[r²SCAN] CoHfSi (Pnma): energy of formation = -0.8 eV/atom
[PBE] calcium metaniobate (C2/m): energy of formation = -2.9 eV/atom; vs experimental value: CaNb2O6 (Pbcn): formation enthalpy -2664 kJ/mol, or -3.068 eV/atom (powder, 298.15 K)
[r2SCAN+rVV10] Hf(SCN)2S (C2/m): energy of formation = -0.4 eV/atom
[r²SCAN] InLiMgPt (F4̄3m): energy of formation = -0.7 eV/atom
[r²SCAN] HLa₃Tl (Pm3̄m): energy of formation = -0.4 eV/atom
[r²SCAN] YBiV2O8 (I-4): energy of formation = -2.7 eV/atom
[r²SCAN] Zr3As (Pnma): energy of formation = -0.8 eV/atom
[r2SCAN+rVV10] RbSe₂Y (R3̄m): energy of formation = -2.0 eV/atom
[r2SCAN+rVV10] CCdClLu (P3̄m1): energy of formation = -0.8 eV/atom
[r²SCAN] KOsCuP2 (I-4m2): energy of formation = -0.4 eV/atom
[r²SCAN] Li3NiNCl (Imm2): energy of formation = -0.9 eV/atom
[r²SCAN] LaRu2Si2 (I4/mmm): energy of formation = -0.9 eV/atom
[r2SCAN+rVV10] Ti2Mo3Si3 (P1): energy of formation = -0.6 eV/atom
[r2SCAN+rVV10] GeSbSe2Br (R3m): energy of formation = -0.3 eV/atom
[r2SCAN+rVV10] sodium hydrosulfide (Cmc2₁): energy of formation = -0.8 eV/atom; vs experimental value: NaSH (R-3m): formation enthalpy -237.23 kJ/mol, or -0.81957 eV/atom (298 K)
[r²SCAN] Au₂K₂LaSe₂ (R3̄m): energy of formation = -1.3 eV/atom
[r²SCAN] La2MgGeO6 (R-3): energy of formation = -3.1 eV/atom
[r2SCAN+U] rhombohedral lanthanum cobaltite: energy of formation = -2.5 eV/atom; vs experimental value: formation enthalpy -1232 kJ/mol (powder, 298.15 K, acid solution calorimetry)
[r²SCAN] HfO₆ThTi (Cm): energy of formation = -3.7 eV/atom
[r2SCAN+rVV10] Li3SnBi2 (P4/mmm): energy of formation = -0.4 eV/atom
[optB86b-vdW] NbSeBr (P63mc): energy of formation = -0.9 eV/atom
[r²SCAN] Li₂Pd (P3̄m1): energy of formation = -0.3 eV/atom
[r²SCAN] NaO₆TeU (C2/m): energy of formation = -2.2 eV/atom
[r2SCAN+rVV10] Cl₂Hf₂N₂Ti (R3m): energy of formation = -1.9 eV/atom